Formula & Space group & System & Method & Remark & Result & observed \\
\hline
FeRhIr4 & Amm2 & - & DFT-PBEsol & - & volume per atom 14 Å³ per atom & - \\
Cs$_6$TaNbS$_8$ & P-43m & - & DFT (r2SCAN) & - & harmonic mean of the directional hole effective masses 2.188 m₀; median optical transition energy E$_{med}$ 6.688 eV & - \\
CdSnBi$_2$ & Fm-3m & under an applied pressure of 3 GPa & PBEsol+D3(BJ) & - & density of states within about 0.2 eV of the Fermi energy 0.562 states/eV per atom; average Fermi velocity 8.883 10⁵ m/s & - \\
C$_8$H$_6$Br$_4$ & P-1 & - & r²SCAN+D4 & - & E$_{form}$ -0.1 eV atom⁻¹ & - \\
Mg$_2$Y$_3$In & P-3m1 & - & MGGAC & - & density of states within about 0.2 eV of the Fermi energy 0.667 states/eV per atom & - \\
Gd$_3$In$_5$O$_{12}$ & Ia-3d & - & DFT (r2SCAN) & - & E$_{form}$ -2.5 eV atom⁻¹ & - \\
Sc2CoAs & Amm2 & +2.4% biaxial strain in the (010) plane, other dimensions held & hybrid DFT (HSE06) & - & elastic strain energy 17.05 meV/atom; mean in-plane stress (negative in compression) 6.273 GPa & - \\
SrFeAlSe$_4$ & P4/nbm & under an applied pressure of 2 GPa & rSCAN & - & volume per atom 26 Å³ per atom & - \\
C$_7$H$_6$BrN$_3$O$_4$S$_2$ & P1 & - & DSH & - & theoretical E$_g$ 6.1 eV & - \\
K$_2$BaMnV$_2$O$_8$ & P-3m1 & +2% equibiaxial strain in (11-20), other strain components zero & EV93 & - & theoretical E$_g$ 1.9 eV & - \\
TaMoN & P4/nmm & - & DFT-PBEsol & - & E$_{form}$ -0.9 eV atom⁻¹ & - \\
Cr$_5$Ir & P4/mmm & biaxial ε$_∥$ = -3%, (001) plane & DFT-PBEsol & - & density of states within about 0.2 eV of the Fermi energy 1.091 states/eV per atom; largest atomic spin magnetic moment 0.000 μB; elastic strain energy 28.32 meV/atom; mean in-plane stress (negative in compression) -11.99 GPa & - \\
NiAg$_5$In$_4$ & C2/m & +2.4% equibiaxial strain in (001), other strain components zero & PET-OMat-S (machine-learned potential) & - & elastic strain energy 9.471 meV/atom; mean in-plane stress (negative in compression) 2.771 GPa & - \\
Ca$_4$Zn$_2$N$_2$BiSb & P4/mmm & P4/mmm ordering, 0% unlike pairs & DFT-PBEsol & - & density of states within about 0.4 eV of the Fermi energy 0.121 states/eV per atom; total-energy difference E − E(ordered I4/mmm) -1.729 meV/atom & - \\
Ti3NbMn4 & C2/m & - & PET-OMat-S (machine-learned potential) & - & bulk modulus 173 GPa & - \\
tin monoxide & Pca2$_1$ & - & r²SCAN+rVV10 & - & bulk modulus 21 GPa & SnO (P4/nmm): bulk modulus 35 GPa (powder, energy-dispersive X-ray diffraction under pressure) \\
WTaMoCo$_5$ & Cm & - & DFT (r2SCAN) & - & θ$_D$ from the mean sound velocity 380.0 K & - \\
ScNbInC & P-3m1 & - & MACE-MPA-0 (machine-learned potential) & - & lowest zone-centre optic mode frequency (negative when imaginary) 56.01 cm^-1 & - \\
CaCuO$_2$ & Cmmm & biaxial ε$_∥$ = +1.5%, (010) plane & DFT-PBEsol & - & volume per atom 12 Å³ per atom & - \\
CB$_4$Cl$_6$O & R3m & - & MS1 & - & harmonic mean of the directional hole effective masses 4.977 m₀ & - \\
TiAgF$_6$ & Fm-3m & cell parameters taken from HfAgF$_6$ & rSCAN & - & theoretical E$_g$ 0.0 eV & - \\
Nb8Fe & I4/mmm & - & AM05 & - & density of states within about 0.2 eV of the Fermi energy 0.988 states/eV per atom & - \\
Mn$_2$Co$_4$AlGe & R-3m & - & DFT-PBEsol & - & density of states within about 0.2 eV of the Fermi energy 0.388 states/eV per atom; spin polarization around the Fermi energy 94.10 %; isotropic shear modulus μ (Hill approximation) 109.4 GPa; aggregate Young's modulus Y (VRH) 281.8 GPa; c$_{11}$ 400.5 GPa; c$_{12}$ 147.2 GPa & - \\
Pt2Ge2TeSe & P21 & - & DFT (r2SCAN) & - & lattice constant a 6.183 Å; unit-cell edge length b 6.188 Å; unit-cell parameter c 6.186 Å; theoretical density 10.41 g/cc; mean distance to the closest neighbouring atom 2.521 Å; β (conventional cell) 90.79 ° & - \\
cubic gallium antimonide & - & biaxial ε$_∥$ = -0.8%, (001) plane & DFT (r2SCAN) & - & theoretical density 5.565 g/cc; mean distance to the closest neighbouring atom 2.648 Å; shortest Ga–neighbor distance in the first coordination shell 2.648 Å; maximum first-shell bond length around gallium 2.648 Å; lattice strain Δd/d$_0$ of the (001) planes 0.682 % & unstrained GaSb (F-43m): density 5.6137 g/cm³ (single crystal, 298 K) \\
LiCdI$_3$ & C2/m & under uniaxial strain of +0.8% in the [100] direction & HSE06+D3 & - & lattice constant a 14.78 Å; unit-cell edge length b 4.328 Å; unit-cell parameter c 11.96 Å; theoretical density 4.350 g/cc; mean distance to the closest neighbouring atom 2.810 Å; shortest Li–neighbor distance in the first coordination shell 2.844 Å & - \\
Hf$_2$TiMo$_9$ & Immm & - & HSEsol & - & density of states within about 0.4 eV of the Fermi energy 0.492 states/eV per atom & - \\
Sn$_6$SiGe$_3$ & Imm2 & - & DFT (r2SCAN) & - & density of states within about 0.2 eV of the Fermi energy 0.068 states/eV per atom & - \\
β-zinc pyrovanadate & - & - & GLLB-SC & - & theoretical E$_g$ 3.9 eV & - \\
Mn$_2$Ru$_5$RhGa$_4$ & Cm & +3% equibiaxial strain in (010), other strain components zero & PBEsol+DMFT & not the ground state & theoretical E$_g$ 0.0 eV & - \\
VRu$_4$Ge$_3$ & I4/mmm & - & DFT (r2SCAN) & - & volume per atom 14 Å³ per atom & - \\
Ga$_2$Al$_2$B$_3$As$_7$ & R3m & - & hybrid DFT (HSE06) & - & theoretical E$_g$ 0.9 eV & - \\